According to LDA, PtRhNiAl3 in No. 99 (+2.4% uniaxial strain along [110]) has a calculated band gap of 0.00 eV.
At the PET-MAD-S 1.6 (machine-learned potential) level, Ti5Ga6 in No. 65 shows a volume of 15.9 Å³/atom.
According to PET-OMat-S (machine-learned potential), Sc5Ag4Al in P4/mmm has an elastic constant C44 of 47.97 GPa, a Poisson's ratio (Hill average) of 0.347, a longitudinal speed of sound in a polycrystal of 4.475 km/s, a transverse speed of sound in a polycrystal of 2.166 km/s and an elastic Debye temperature of 266.3 K.
At the PBEsol level, tetragonal CaTiO3 perovskite (-1.5% uniaxial strain along [110]) shows a hole mass (harmonic mean over directions) of 0.663 m_e, an energy relative to the unstrained cell of 2.334 meV/atom and a uniaxial stress, positive in tension of -4.565 GPa.
At the sX-LDA level, MnNiF6 in No. 148 shows a net magnetic moment of 0.62 μB/atom. Measurements on it find a saturation moment per atom of 0.569 μB (LiSbF6 type, 4.2 K, magnetization vs 1/H).
At the LDA level, Ba5In in No. 123 (+2% uniaxial strain along [100], other dimensions held) shows a calculated band gap of 0.00 eV.
According to MACE-MPA-0 (machine-learned potential), LaRhSi2 in No. 63 (+2% uniaxial strain along [010], other dimensions held) has an energy relative to the unstrained cell of 4.637 meV/atom and a uniaxial stress, positive in tension of 3.820 GPa.
According to PET-OMat-S (machine-learned potential), Mn3Au5 in No. 123 has a lowest optical phonon at the zone centre (negative if imaginary) of 49.08 cm⁻¹.
At the r2SCAN level, Fe2Ir3 in No. 12 (spins up-up-down) shows a net magnetic moment of 0.41 μB/atom.
According to LDA (VWN), Cu2AuSn in No. 123 (remark: doubtful) has a mean Fermi velocity of 10.63 10⁵ m/s.
According to HSE06+D3(BJ), NbS2 in No. 194 (started as P63/mmc) has a formation energy of -1.26 eV/atom. When NbS2 (phase not stated) is measured, the formation enthalpy is -356 kJ/mol (298.15 K).
At the PBEsol level, Li2RhGa in F-43m shows a volume of 13.1 Å³/atom. In experiments on it, the volume is 13.72 Å³/atom (diffraction).
According to r2SCAN, Ba3Ge4 in Immm (at 1.5 GPa) has a density of states within about 0.2 eV of the Fermi level of 0.464 states/eV per atom.
According to r2SCAN, Mn5Ni in No. 189 has a volume of 10.3 Å³/atom.
According to GFN1-xTB (tight binding), Sn in Cmcm (-1.5% biaxial strain in the (001) plane) has an energy relative to the unstrained cell of 3.608 meV/atom and a mean in-plane stress, positive in tension of -0.959 GPa.
According to PBEsol, Ti5Ga in No. 65 (remark: without LO-TO splitting) has a highest zone-center phonon frequency of 260 cm-1.
According to r2SCAN+SOC, Hf2Sn in No. 139 has a formation energy of -0.34 eV/atom.
At the GFN1-xTB (tight binding) level, anti-rutile Ti2N (-2.4% biaxial strain in the (100) plane) shows a volume of 12.3 Å³/atom. As measured, unstrained Ti2N (P42/mnm) has a volume of 12.37 Å³/atom (diffraction).
According to ωB97X, Ba2SeH2 in No. 139 has a calculated smallest direct gap of 7.645 eV.
According to HSE06, In5Al3N4Sb4 in No. 160 has a formation energy of 0.02 eV/atom.
At the SevenNet-0 (machine-learned potential) level, BaTiRuO6 in No. 163 shows a formation energy of -2.14 eV/atom.
At the mBEEF level, ZnCuAl4O8 in No. 216 shows a density of states within about 0.4 eV of the Fermi level of 0.223 states/eV per atom, a spin polarisation near the Fermi level of -97.57 % and a largest spin moment on one atom of 0.652 μB.
According to r2SCAN, beta-WB in No. 63 (+1.6% uniaxial strain along [010], other dimensions held) has a mean distance to the nearest neighbour of 2.098 Å, a shortest distance from W to its first shell of neighbours of 2.327 Å and a longest distance from W to its first shell of neighbours of 2.530 Å.
At the PBEsol level, Hf5Mn4Cu in No. 123 (+2.4% uniaxial strain along [110]) shows a mean transverse strain of -0.831 %.
At the r2SCAN level, RuPtAgAl in F-43m shows a density of states within about 0.2 eV of the Fermi level of 0.845 states/eV per atom, a mean Fermi velocity of 3.837 10⁵ m/s, a spin polarisation near the Fermi level of -49.48 % and a largest spin moment on one atom of 1.290 μB.
According to PBEsol, Rb2SeCl6 in No. 225 has a volume of 27.5 Å³/atom. Experiment gives it a volume of 27.59 Å³/atom (diffraction).
At the PBEsol level, Al3B2Sb5 in I-4m2 shows a volume of 24.4 Å³/atom.
At the rev-vdW-DF2 level, triclinic NbS3 shows a formation energy of -0.97 eV/atom.
At the r2SCAN level, BaCrS2 in No. 129 shows a net magnetic moment of 1.00 μB/atom.
At the r2SCAN level, SrCaTi4O10 in No. 1 (-1% biaxial strain in the (100) plane) shows an energy relative to the unstrained cell of 1.845 meV/atom and a mean in-plane stress, positive in tension of -1.987 GPa.
At the PET-OMAD-S (machine-learned potential) level, Cu2GeS2Te in No. 44 shows a shear modulus (Hill average) of 29.54 GPa, a Young's modulus (Hill average) of 77.84 GPa, a Poisson's ratio (Hill average) of 0.318, a longitudinal speed of sound in a polycrystal of 4.554 km/s, a transverse speed of sound in a polycrystal of 2.354 km/s and an elastic Debye temperature of 287.5 K.
At the r2SCAN level, NiIn in No. 65 (at 9 GPa) shows a density of states within about 0.4 eV of the Fermi level of 0.429 states/eV per atom.